DFT results

LAK gives Au (space group Fm-3m) a bulk modulus of 101 GPa. In the lab, it shows a bulk modulus of 171 GPa.
Stillinger-Weber (force field) predicts that 6H-ZnSe (initial space group P63mc) has a bulk modulus of 63 GPa. Experimentally, ZnSe (F-43m) has a bulk modulus of 64.9 GPa (polycrystal, ultrasonic pulse-echo overlap).
PET-OMat-S (machine-learned potential) predicts that Ag2CuAl2 (space group R3m) has a bulk modulus of 96 GPa.
optB88-vdW gives WZrSe4 (space group #187) a bulk modulus of 43 GPa.
PET-OMat-S (machine-learned potential) gives Al3PAs2 (space group #21) a bulk modulus of 72 GPa.
PBE gives ordered In0.5Ga0.5S (space group #123) a bulk modulus of 62 GPa.
LDA predicts that SnSi11 (space group #146) has a bulk modulus of 90 GPa.
MACE-MPA-0 (machine-learned potential) gives Mn2AlGa2 (space group Cmmm) a bulk modulus of 101 GPa.
GFN1-xTB (tight binding) gives ordered InP0.25As0.75 (space group #160) a bulk modulus of 56 GPa.
PET-OMat-S (machine-learned potential) predicts that Ti2PtAl5 (space group #3) has a bulk modulus of 120 GPa.
MACE-MPA-0 (machine-learned potential) gives Hf2CGe (space group #44) a bulk modulus of 89 GPa.
PBE gives Mg2SnO4 (space group Pbam) a bulk modulus of 131 GPa.
PBEsol gives Sc2Al2As3N (space group #139) a bulk modulus of 101 GPa.
PBEsol gives diamond-cubic Ge a bulk modulus of 67 GPa. Measurements on it find a bulk modulus of 75 GPa (diamond, 300 K).
PET-OMat-S (machine-learned potential) gives Ge6SSe3Te2 (space group #12) a bulk modulus of 28 GPa.
PBEsol gives In2AlAs3 (space group #119) a bulk modulus of 61 GPa.
PET-OMat-S+D3(BJ) (machine-learned potential) gives In5P4As (space group Imm2) a bulk modulus of 62 GPa.
PET-OMat-S (machine-learned potential) gives In4NPAs2 (space group #160) a bulk modulus of 58 GPa.
PET-OMat-S (machine-learned potential) predicts that TaNb2V3N6 (space group #6) has a bulk modulus of 328 GPa.
PET-OMat-S+D3(BJ) (machine-learned potential) gives ZrSn3S8 (space group R-3m) a bulk modulus of 42 GPa.
SevenNet-l3i5 (machine-learned potential) predicts that TiCo2NiSi2 (space group #31) has a bulk modulus of 186 GPa.
PBEsol gives wurtzite GaP a bulk modulus of 85 GPa. In the lab, GaP (F-43m) shows a bulk modulus of 88.7 GPa.
MACE-MPA-0 (machine-learned potential) gives CaCu2GeSe4 (space group #82) a bulk modulus of 48 GPa.
PBEsol predicts that BNO4 (space group #82) has a bulk modulus of 121 GPa.
rigid-ion Morse (force field) predicts that ordered Sn0.5Ge0.5O2 (space group #113) has a bulk modulus of 244 GPa.
PW91 predicts that Ba2PbSnO6 (space group #123) has a bulk modulus of 112 GPa.
MACE-MPA-0 (machine-learned potential) gives BeCo2O3 (space group Imm2) (remark: not the ground state) a bulk modulus of 127 GPa.
PBEsol gives LiCoOSe (space group #160) a bulk modulus of 53 GPa.
PBEsol gives diamond cubic Si (space group Fd-3m) a bulk modulus of 94 GPa. As measured, it has a bulk modulus of 98.8 GPa (300 K).
LDA predicts that ordered Cd0.5Hg0.5I2 (space group #12) has a bulk modulus of 24 GPa.
r2SCAN gives Ni (space group Fm-3m) a bulk modulus of 226 GPa. In experiments on Ni (Fm-3m), the bulk modulus is 186 GPa (isothermal).
MACE-MPA-0+D3(BJ) (machine-learned potential) predicts that Ga3As2Sb (space group Pm) (on the lattice of Al3As2Sb) has a bulk modulus of 65 GPa.